First-principles data

Calculations on GeSi2N4 (Pm) (at 3 GPa) with GFN1-xTB (tight binding) yield a directionally averaged hole effective mass (harmonic mean) of 1.987 mₑ.

Calculations on NaLiIr2O4 (P2/m) (+2.4% biaxial strain in the (010) plane) with PBE yield a mean atomic volume of 11 A^3/atom.

Calculations on LiAsNF (R3m) with PBE+D3(BJ) yield an elastic constant C44 of 2.52 GPa.

Calculations on Ta2O5 (tantala) (Cmmm, orthorhombic) ((100) in-plane biaxial strain of -1%) with PBEsol yield a directionally averaged hole effective mass (harmonic mean) of 2.147 mₑ.

With r2SCAN, we obtain for NaMnO2 (C2/m) (on the lattice of NaNiO2) a largest atomic spin magnetic moment of 3.677 μB. When unstrained NaMnO2 (C2/m) is measured, the ordered moment is 2.92 μB (for Mn, neutron powder diffraction).

With SevenNet-l3i5 (machine-learned potential), we obtain for LaYAl2O6 (P4/mmm) a lowest zone-centre optic mode frequency (negative when imaginary) of -77.66 cm-1.

With PBE, we obtain for Co2Zr2PSb (R3m, rhombohedral) an elastic constant C33 of 248.1 GPa and an elastic constant C44 of 79.80 GPa.

Calculations on rhombohedral BTO (uniaxial [0001] strain of -4.5%) with PBEsol (remark: doubtful) yield a minimum first-shell coordination distance d_min of O of 1.906 Å and a first-shell O bond distance (max.) of 1.906 Å.

Calculations on FeMg3Si2O8 (Pmc2_1, orthorhombic) with PBEsol yield a total magnetic moment per atom of 0.3 μB/atom.

Calculations on Ga2InN3 (Cm, monoclinic) (ordered Cm structure with 50% unlike-atom pairs) with PBEsol yield a cell length a of 17.10 Å, a lattice parameter b of 3.284 Å, a lattice parameter c of 5.725 Å, a mass per unit volume of 6.482 g cm⁻³, a nearest-neighbor distance averaged over all atoms of 1.976 Å and a β (conventional cell) of 109.2 degrees.

With PBEsol, we obtain for Ag6AsPO8 (P23, cubic) (external pressure of 12 GPa) (remark: doubtful) a density of states N(E) averaged over approximately E_F ± 0.4 eV of 0.077 states/eV per atom.

Calculations on rutile tin dioxide ((001) in-plane biaxial strain of +2%) with GW (G0W0@PBE) yield a calculated smallest valence-to-conduction band gap at the same k-point of 2.272 eV. In experiments on SnO2 (P42/mnm), the band gap is 3.5 eV (n-type electrode).

Calculations on CaCs2Cl4 (I4/mmm, tetragonal) (lattice parameters set to Cs2CrCl4 values) with PBEsol yield a calculated energy gap of 5.2 eV.

Calculations on HfGeO4 (C2/m) with SevenNet-0 (machine-learned potential) yield a Hill shear modulus of 40.74 GPa, a modulus of elasticity (Hill average) of 111.6 GPa, a Poisson's ratio (Voigt–Reuss–Hill average) of 0.369, a polycrystalline longitudinal sound velocity of 5.438 km/s, a polycrystalline shear wave velocity of 2.474 km/s and a Debye temperature from elastic constants of 352.2 K.

With r2SCAN, we obtain for TaNbO5 (I4mm) a calculated smallest valence-to-conduction band gap at the same k-point of 1.700 eV.

Calculations on AlGaScN3 (P3m1, trigonal) with PBEsol (remark: without LO-TO splitting) yield a highest optical phonon frequency at Γ of 701 cm-1.

Calculations on a 2D sheet of BiSbSe3 (uniaxial strain ε_xx = +2%, x ∥ shortest lattice vector) with PBEsol yield an ionisation energy of 5.6 eV.

With r2SCAN, we obtain for NbTa2N3 (P-6, hexagonal) a mean atomic volume of 11 A^3/atom.

With WC, we obtain for MoHf2N3 (P-3m1, trigonal) a density of states N(E) averaged over approximately E_F ± 0.2 eV of 0.461 states/eV per atom.

With r2SCAN, we obtain for rocksalt tin monoselenide (Fm-3m, cubic) a polycrystalline longitudinal sound velocity of 4.000 km/s, a polycrystalline shear wave velocity of 2.314 km/s and a Debye temperature from elastic constants of 254.1 K. As measured, SnSe (Pnma) has a longitudinal speed of sound of 2730 m/s (ultrasonic pulse echo), a transverse speed of sound of 1250 m/s (ultrasonic pulse echo) and a Debye temperature of 141 K (from elastic constants, ultrasonic pulse echo).

Calculations on InBNP (P-6m2, hexagonal) with r2SCAN+D3(BJ) yield an effective mass of electrons of 0.27 mₑ.

Calculations on InGaAlAs3 (P3m1) with PBEsol (remark: without LO-TO splitting) yield a highest optical phonon frequency at Γ of 354 cm-1.

Calculations on fluorite-type CuAl2 ((001) in-plane biaxial strain of -1%) with PBEsol (remark: without LO-TO splitting) yield a highest optical phonon frequency at Γ of 303 cm-1.

Calculations on BiAlCa2O6 (Fm-3m, cubic) (external pressure of 6 GPa) with HSE06@PBE yield a calculated smallest valence-to-conduction band gap at the same k-point of 2.796 eV.